DFT results

Crystal & Space group & System & Method & Remark & IP [eV] & lab value \\
\hline
ordered AgIn$_{0.5}$Ga$_{0.5}$Se$_{2}$(100) surface & No. 82 & 15.0 Å thin film & r2SCAN+rVV10 & - & 5.90 & - \\
AsCd$_{2}$MgP(11-20) surface & No. 156 & 4.2 Å thin film & DFT (PBEsol) & - & 4.94 & - \\
AsIn$_{3}$PSb(11-20) surface & No. 156 & 6.5 Å thin film & HSE03 & - & 5.18 & - \\
N$_{2}$SiZn(11-20) surface & No. 156 & 6.1 Å thin film & optB88-vdW & - & 5.61 & - \\
Hg2STe & R3m & (11-20) surface, 8.8 Å film & r2SCAN+D3(BJ) & - & 5.39 & - \\
ordered Ga$_{0.25}$Al$_{0.75}$P$_{0.25}$Sb$_{0.75}$(010) surface & No. 8 & 8.5 Å thin film & HSE06 hybrid DFT & - & 5.36 & - \\
NaCl-type BrNa(001) surface & - & 15.1 Å thin film & HSE06@PBE & - & 7.25 & - \\
ordered In$_{0.5}$Ga$_{0.5}$P(11-20) surface & No. 156 & 6.1 Å thin film & AM05 & - & 5.35 & - \\
zinc-blende SZn(110) surface & No. 216 & 11.6 Å thin film & HSE06@PBE & - & 6.87 & ionisation energy 7.5 eV ((110) face, photoemission) \\
tetragonal LaSiGeTaO8(100) slab & I-4m2 & 10.4 Å film & r2SCAN meta-GGA & - & 7.14 & - \\
Mg$_{2}$N$_{2}$Sr(11-20) surface & No. 164 & 3.6 Å thin film & DFT (PBE) & - & 3.13 & - \\
monoclinic GeAs & C2/m & sheet, 1 layer & HSE06@PBE & - & 5.51 & - \\
HfSSe & - & two-dimensional crystal & PW91 & - & 5.74 & - \\
galena (PbS) & - & (110) facet, 12.5 Å thin film & DFT (PBEsol) & - & 4.54 & PbS (Fm-3m): ionisation energy 5 eV (photoemission threshold) \\
ordered W$_{0.5}$Mo$_{0.5}$S$_{1.25}$Se$_{0.75}$ & No. 8 & two-dimensional crystal, thickness of 2 layers & DFT-LDA & doubtful & 5.25 & - \\
In2GaP3 & I-4m2 & (100) surface, 8.1 Å film & RPBE & - & 5.14 & - \\